First-principles data

PBE predicts that LaSe (#225) (lattice fixed to that of LaTe) has a DOS within ~0.2 eV of EF of 0.846 states/eV per atom and a ⟨vF⟩ of 5.048 10⁵ m/s. r²SCAN predicts that YScN2 (#123) (remark: doubtful) has an electron effective mass of 0.22 m0. PBE predicts that HfNbC2 (P4/mmm) (-1.6% biaxial strain in the (100) plane) has a mean atomic volume of 11.6 A^3/atom. PBEsol+U gives GdYBi2 (#166) a net magnetization of 1.76 μ_B/atom. mBJ gives rhombohedral LaAlO3 (#167) a direction-averaged hole mass mh (harmonic mean) of 1.769 m0. PBEsol predicts that Al2O3 (R-3) (+1% uniaxial strain along [0001]) has a wavenumber of the lowest-lying optical phonon at the Brillouin zone centre (negative if imaginary) of 274.6 1/cm, an average electronic part of the relative permittivity of 3.159, a static refractive index n(0) averaged over directions of 1.777 and a birefringence (ne − no) of -0.037. Measurements on unstrained Al2O3 (phase not stated) find an electronic permittivity of 3.1, a refractive index of 1.77 (at 589 nm) and a size of the birefringence of 0.008. PBE predicts that Nb4SiCN2 (#12) (+3% equibiaxial strain in (001)) has a maximum distance from C to its first-shell neighbors of 2.295 angstrom and an out-of-plane strain ε⊥ for the (001) orientation of -2.084 %. PBE predicts that LuTaO4 (P-4m2) has a mean atomic volume of 11.3 A^3/atom. Measurements on LuTaO4 (P2/c) find a volume of 11.92 Å³/atom (diffraction). HSE06 gives ordered Cd0.5Hg0.5Te (#115) (under 2 GPa) a calculated direct band gap of 0.736 eV. r2SCAN+rVV10 predicts that AlBN2 (#8) (+1% equibiaxial strain in (001)) (remark: doubtful) has a direction-averaged hole mass mh (harmonic mean) of 0.963 m0. SevenNet-l3i5 (machine-learned potential) predicts that YAlGe (#109) has a formation energy from the elements of -0.63 eV atom⁻¹. PET-OMAD-S (machine-learned potential) predicts that Ga6PAs5 (P3m1) has an elastic modulus C44 of 33.15 GPa, a Poisson's ratio (Hill) of 0.257, an empirically estimated Vickers hardness of 5.749 GPa, a polycrystalline P-wave velocity of 4.770 km s⁻¹, a vt (polycrystal) of 2.726 km s⁻¹ and an elastic-constant Debye temperature TD of 320.6 K. PET-OMat-S (machine-learned potential) predicts that ordered Zr0.6Ti0.4N (#139) has a formation energy from the elements of -1.75 eV atom⁻¹. PBEsol predicts that a free-standing 2D crystal of C (+4% in-plane uniaxial strain perpendicular to the shortest lattice vector, other dimensions fixed) has a mean nearest-neighbor separation of 1.438 angstrom, a z_max − z_min of the atomic positions of 0.000 angstrom, a shortest C–neighbor distance in the first coordination shell of 1.438 angstrom and a maximum distance from C to its first-shell neighbors of 1.472 angstrom. PBEsol predicts that CaTiAsBr (#25) has a mean atomic volume of 22.4 A^3/atom. PBEsol gives ZrSiO4 (#216) a density of 2.170 g/cm³, a mean nearest-neighbor separation of 1.687 angstrom, a lattice constant a of 8.248 angstrom and an avg. NN distance at the Zr site (4 neighbors) of 1.934 angstrom. Experimentally, ZrSiO4 (zircon, I41/amd) has a density of 4.65 g/cm³.